We ran HSE06@PBE on TaBiBa2O6 [Pmm2] (-3% axial strain in the [010] direction) and found that its computed minimum vertical band gap is 3.425 eV. In the lab, TaBiBa2O6 (R-3) shows a band gap of 3.2 eV (film, 40 nm, optical absorption).
When CH4 (methane) [I-43m] (at 1 gigapascals) is calculated with TPSSh, the computed minimum vertical band gap is 9.583 eV.